monoclinic Zn$_{4}$CdMgO$_{6}$ (space group P2/m), +1.6% biaxial strain in the (001) plane; HSE06@PBE; computed band gap 2.24 eV
Ba2SnTiO6 (space group Fm-3m); rSCAN; computed band gap 3.35 eV
cubic TiSrO$_{3}$ (space group Pm$\bar{3}$m), +4.5% biaxial strain in the (001) plane; HSE06; computed band gap 3.13 eV; vs observed: unstrained TiSrO3 (Pm-3m): band gap 3.2 eV (bulk)
cubic La$_{2}$O$_{3}$, +0.8% biaxial strain in the (111) plane; HSE06@PBE; computed band gap 5.13 eV; vs observed: La2O3 (C-form, Ia-3): optical gap 5.6 eV (film, onset of strong absorption, UV absorption edge)
monoclinic GeSiN$_{2}$O (space group P2$_{1}$), +1.5% biaxial strain in the (100) plane; revPBE+D3(BJ)-ATM; computed band gap 3.66 eV
CsNaPb2Br6 (space group P4/mmm), at 3 GPa; HSEsol; computed band gap 1.92 eV
ZnSnO3 (space group R32), started as R32; PW91; computed band gap 1.21 eV; vs observed: ZnSnO3 (phase not stated): band gap 3.5 eV (1e+20 carriers per cm³)
monoclinic ordered NbAs$_{0.5}$P$_{0.5}$ (space group Pc), -1% uniaxial strain along [100]; PBEsol; computed band gap 0.00 eV
zinc blende CdS (space group F$\bar{4}$3m); LDA; computed band gap 0.86 eV; vs observed: band gap 2.48 eV (cubic)
GaAl2B3N6 (space group Cm), +1.5% uniaxial strain along [010]; PBE0@PBE; computed band gap 3.78 eV
trigonal ordered Ga$_{0.5}$Al$_{0.5}$N (space group P3m1); PBEsol; computed band gap 2.51 eV
rhombohedral ordered Na$_{0.5}$Li$_{0.5}$NbO$_{3}$ (space group R3), at 3 GPa; PBE0@PBE; computed band gap 5.80 eV
MgSnO2 (space group P21/m), +1% uniaxial strain along [010], other dimensions held; r²SCAN0; computed band gap 3.53 eV
InGa3As2Sb2 (space group Cmm2), +2% biaxial strain in the (001) plane, other dimensions held; B3LYP; computed band gap 0.00 eV
BiTeI, two-dimensional (2D) nanosheet, +1% biaxial strain in its plane; r2SCAN; computed band gap 1.74 eV
YScTa2O8 (space group P2); PBEsol; computed band gap 4.13 eV
trigonal ordered W$_{0.5}$Mo$_{0.5}$S$_{1.5}$Se$_{0.5}$ (space group P3m1), -1.5% biaxial strain in the (0001) plane; HSEsol; computed band gap 1.27 eV
ordered GeS$_{1.5}$Se$_{0.5}$, two-dimensional (2D) nanosheet; HSEsol (remark: doubtful: the step to a band edge, which was taken from another method's bands, may not hold here); computed band gap 0.80 eV
rutile (TiO$_{2}$), -2% uniaxial strain along [100]; PBEsol; computed band gap 1.86 eV; vs observed: unstrained TiO2 (rutile, P42/mnm): band gap 3.0 eV
monoclinic AgLiF$_{4}$ (space group P2$_{1}$/c); PBEsol; computed band gap 1.62 eV
PbSbAsO6 (space group P-31c), -2.4% biaxial strain in the (0001) plane; PBEsol; computed band gap 2.37 eV
rhombohedral AlGaMg$_{3}$O$_{6}$ (space group R3m); PBE0; computed band gap 5.55 eV
BiIr2NbS8 (space group Pmn21), +1% biaxial strain in the (001) plane; r²SCAN+D3(BJ) (remark: doubtful: the gap is so narrow that the bands may be crossed or inverted); computed band gap 0.12 eV
O3-NaScO2 (space group R-3m), +4.5% biaxial strain in the (0001) plane, other dimensions held; PBE; computed band gap 3.95 eV
hexagonal SnTi$_{2}$ (space group P6$_{3}$/mmc), +1% biaxial strain in the (0001) plane; TPSS; computed band gap 0.00 eV
hexagonal Zr$_{3}$As (space group P6$_{3}$/mmc); r2SCAN; computed band gap 0.00 eV
cubic PtTiSi (space group F$\bar{4}$3m); GW (G0W0 from PBEsol); computed band gap 1.27 eV
monoclinic Mo$_{2}$VSc (space group P2/m); r2SCAN; computed band gap 0.00 eV
hexagonal LaCl$_{3}$; GW (G0W0 from PBE); computed band gap 7.08 eV; vs observed: optical gap 6.53 eV (10 K, luminescence excitation spectrum)
tetragonal MnTiSr$_{2}$O$_{6}$ (space group P4/mmm); LDA (remark: not the ground state); computed band gap 0.00 eV
trigonal ordered In$_{0.25}$Ga$_{0.75}$Se$_{0.25}$S$_{0.75}$ (space group P3m1), -2% uniaxial strain along [0001]; optB88-vdW; computed band gap 0.65 eV
trigonal ordered W$_{0.5}$Mo$_{0.5}$Se$_{0.75}$Te$_{1.25}$ (space group P3m1); HSE06@PBE; computed band gap 0.98 eV